First-principles data

PBE run on tetragonal CsIr2PS (I4mm, #107) finished: density = 8.57 g/cc, ΔE vs. competing phases = 223 meV per atom, energy of cohesion = 4.81 eV atom⁻¹, density of states at the Fermi level = 0.57 per eV per atom
HSE06 run on triclinic W3Se2Br2 (P-1, #2) finished: computed band gap = 2.23 eV
optB86b-vdW run on trigonal HfTeSe (P3m1, #156) finished: density = 7.66 g/cc, ΔE vs. competing phases = 11 meV per atom, density of states at the Fermi level = 0.23 per eV per atom
r²SCAN+rVV10 run on orthorhombic Sn2OIF (Cmme, #67) finished: mean atomic volume = 21.8 Å^3/atom
VASP (PBE) run on Pd deposited on Pd(100) at 350 K at a rate of 0.003 ML/s finished: intralayer diffusion barrier = 0.737 eV, migration barrier over a descending step = 0.901 eV, log10 island density (cm^-2) = 12.65, share of the seed surface remaining bare after 1 ML of growth = 31.5 %, proportion of atoms substituted into the seed layer by exchange = 0.0 %
r²SCAN run on tetragonal SrBe2N2 (I4/mcm, #140) finished: mean atomic volume = 11.8 Å^3/atom; vs measured: volume 11.93 Å³/atom (diffraction)
HSE06 run on YWN3 (Ima2) finished: computed band gap = 1.91 eV
r²SCAN run on tetragonal Th3Rh2B2C3 (I4/mmm, #139) finished: E_form = -0.67 eV atom⁻¹